DFT (r2SCAN) run on Y2ScO3Br3 in C2/m finished: mean atomic volume = 20.5 Å³/atom
r2SCAN+U run on SrLaNi2O6 in R32 finished: mean atomic volume = 11.2 Å³/atom
HSE06+D3 run on ilmenite KSbO3 finished: mean atomic volume = 14.9 Å³/atom [lab value: volume = 15.11 Å³/atom (diffraction)]
DFT (r2SCAN) run on LaIr2P2 in P4/nmm finished: mean atomic volume = 17.0 Å³/atom
DFT (r2SCAN) run on Ni2GaSn2 in P-3m1 finished: mean atomic volume = 16.8 Å³/atom
DFT (r2SCAN) run on Pd6SiSb2 in P-62m finished: mean atomic volume = 16.4 Å³/atom
HSE06+D3 run on ZrNBr in R-3m finished: mean atomic volume = 17.9 Å³/atom [lab value: ZrNBr (Pmmn): volume = 21.37 Å³/atom (diffraction)]
DFT (r2SCAN) run on MgV2B5 in R-3m finished: mean atomic volume = 8.9 Å³/atom